With DFT-r2SCAN, we obtain for a neutral Si vacancy in BaGa2Si2 (space group Cmcm) (30-atom cell) a DOS near EF (about ±0.4 eV) of 0.250 states/eV per atom.
With DFT-PBEsol, we obtain for neutral antisite niobium on the zirconium sublattice (next to 1 C and 5 N) in Zr5NbCN5 (space group P4/mmm) (48-atom supercell, elemental reference states) a ΔEf of 1.41 eV.
Calculations on the (100) surface of MgMnP (space group P4/nmm) (5.6 Å film) with DFT-PBEsol yield a net magnetic moment μ of 0.48 μB/atom.
Calculations on C14 Laves phase YbCd2(10-10) (5.1 Å thick) with DFT-PBEsol yield a WF of 3.24 eV.
Calculations on Sr2AuIn3 (space group Cm) with DFT-r2SCAN yield a shortest nearest-neighbor distance of 2.824 angstrom.
Calculations on RaCd2P2(101) (space group I4/mmm) (12.2 Å thick) with DFT-r2SCAN yield a VBM depth below vacuum of 4.64 eV.
With DFT-r2SCAN, we obtain for a nickel-for-rhodium substitution in Rh3Se8 (space group R-3) (1 out of 9) a DOS near EF (about ±0.4 eV) of 0.259 states/eV per atom, a spin polarization ratio near the Fermi energy of -8.57 %, a net μ_spin per cell of 1.674 μB and a largest on-site spin moment of 1.121 μB.
With DFT-r2SCAN, we obtain for a silver-for-palladium substitution (next to 3 Co, 3 Ni and 6 Pd) in CoPd2Ni4 (space group R3m) (doped with 12.5% silver) a DOS near EF (about ±0.4 eV) of 0.993 states/eV per atom, a spin polarization ratio near the Fermi energy of -69.29 %, a net μ_spin per cell of 21.39 μB and a largest on-site spin moment of 2.007 μB.
Calculations on a hafnium-for-gallium substitution in chalcopyrite copper gallium selenide (doped with 12.5% hafnium) with DFT-r2SCAN yield a unit-cell edge length a of 5.618 angstrom, a lattice parameter c of 11.26 angstrom, a mean dopant–neighbour distance over the 4 closest atoms of 2.547 angstrom and an atomic volume change ΔΩ/Ω0 of 1.698 %.
Calculations on a sodium-for-silicon substitution in A15 trichromium silicide (1 out of 8) with DFT-r2SCAN yield a unit-cell edge length a of 4.501 angstrom, a mean dopant–neighbour distance over the 12 closest atoms of 2.581 angstrom and an atomic volume change ΔΩ/Ω0 of 1.456 %.
With mBEEF, we obtain for Ru3Co (space group P63/mmc) a DOS near EF (about ±0.2 eV) of 0.891 states/eV per atom.
With vdW-DF3-opt1, we obtain for CaScCu2Ge2(11-20) (space group P-3m1) (8.4 Å thick) (remark: doubtful: it includes the strain energy of another functional's geometry) a surface energy per unit area of 1.43 J/m2.
Calculations on a lithium-for-silicon substitution in thortveitite-type indium disilicate (1 out of 6) with HISS yield a theoretical occupied-unoccupied gap of 1.209 eV, a net μ_spin per cell of 3 μB and a largest on-site spin moment of 0.793 μB.
With DFT (LDA), we obtain for a sheet of TiCl2 (space group R3m) (3 layers) a VBM depth below vacuum of 4.47 eV.
Calculations on a lead-for-indium substitution in wolframite indium niobate (1 out of 4) with DFT-r2SCAN yield a unit-cell edge length a of 4.922 angstrom, a cell parameter along the b axis of 5.833 angstrom, a lattice parameter c of 5.189 angstrom, a mean dopant–neighbour distance over the 6 closest atoms of 2.302 angstrom and an atomic volume change ΔΩ/Ω0 of 2.613 %.
With DFT-r2SCAN, we obtain for Pd2AlS3 (space group Cm) a theoretical band gap of 0.00 eV.
Calculations on a bromine-for-tellurium substitution in 1T-silicon ditelluride (1 out of 18) with DFT (LDA) (remark: doubtful: it includes the strain energy of another functional's geometry) yield a ΔE_sub of -1.48 eV.
With DFT-r2SCAN, we obtain for Ti4Co3Pd(11-20) (space group R-3m) (6.3 Å thick) (remark: doubtful) a WF of 4.08 eV.
Calculations on MgNi4Ga3(10-10) (space group R-3m) (3.6 Å thick) with DFT-r2SCAN yield an average nearest-neighbour interatomic distance of 2.364 angstrom, an extent of the slab's atomic coordinates along the surface normal of 3.402 angstrom and a shortest nearest-neighbor distance of 2.278 angstrom.
Calculations on the neutral palladium vacancy (next to 8 Pd and 4 Sn) in CrPd6Sn (space group P4/mmm) (32-atom simulation cell) with DFT-r2SCAN yield a DOS near EF (about ±0.4 eV) of 0.865 states/eV per atom, a spin polarization ratio near the Fermi energy of 40.85 %, a net μ_spin per cell of 13.45 μB and a largest on-site spin moment of 3.516 μB.
Calculations on a tin-for-silicon substitution in CrB-type yttrium monosilicide (1 out of 16) with DFT-r2SCAN yield a DOS near EF (about ±0.4 eV) of 0.491 states/eV per atom.
Calculations on Ni2Fe2Co3 (space group Cm) with TM yield a DOS near EF (about ±0.4 eV) of 1.030 states/eV per atom, a spin polarization ratio near the Fermi energy of -51.87 % and a largest on-site spin moment of 2.502 μB.
Calculations on CoPtNi3(11-20) (space group R3m) (3.9 Å thick) with DFT-PBEsol yield an average nearest-neighbour interatomic distance of 2.353 angstrom, an extent of the slab's atomic coordinates along the surface normal of 2.724 angstrom and a shortest nearest-neighbor distance of 2.177 angstrom.
Calculations on Ti4Nb3 (space group P21/m) with DFT-r2SCAN yield a DOS near EF (about ±0.4 eV) of 1.446 states/eV per atom.
Calculations on the (100) surface of AgSbS2 (space group Pnma) (6.2 Å film) with HISS yield a theoretical Eg (direct) of 1.249 eV. In the lab, bulk AgSbS2 (miargyrite, monoclinic, Cc) shows a band gap of 1.72 eV (powder, diffuse reflectance spectroscopy).
With r2SCAN+rVV10, we obtain for a chromium-for-vanadium substitution in CaV2O4 (space group I41/amd) (1 out of 8) a net μ_spin per cell of 1 μB and a largest on-site spin moment of 2.551 μB.
With DFT-r2SCAN, we obtain for the neutral phosphorus vacancy (6-fold site) in ScRu6P4 (space group P-6m2) (33-atom supercell, elemental reference states) a ΔEf of 4.59 eV.
Calculations on ZnCd4Se5 (space group I-4) with AK13 yield an energy at which optical absorption first reaches 10 per micrometre of 3.252 eV, a R at 589 nm of 19.76 %, a refractive index at 589 nm of 2.599, an optical extinction coefficient at a wavelength of 589 nm of 0.049, a refractive index at 193 nm of 2.165 and an optical extinction coefficient at a wavelength of 193 nm of 1.044.
With DFT-HSE06, we obtain for the neutral copper vacancy (next to 10 Cu and 2 Si) in Cu7Si (space group Fm-3m) (in the silicon-rich limit, using a cell of 32 atoms) (remark: doubtful: it includes the strain energy of another functional's geometry) a ΔEf of 0.83 eV.
With WC, we obtain for a rhodium-for-aluminum substitution in sodalite-type tetracalcium trialuminate (1 out of 12) (remark: doubtful: it includes the strain energy of another functional's geometry) a ΔE_sub of 7.90 eV.
With DFT-HSE06, we obtain for a niobium-for-molybdenum substitution in MoPt2Cu (space group P4/mmm) (1 out of 8) a ΔE_sub of -1.10 eV.
With r2SCAN+SOC, we obtain for BaAgP(11-20) (space group P63/mmc) (8.9 Å thick) a surface energy per unit area of 0.80 J/m2.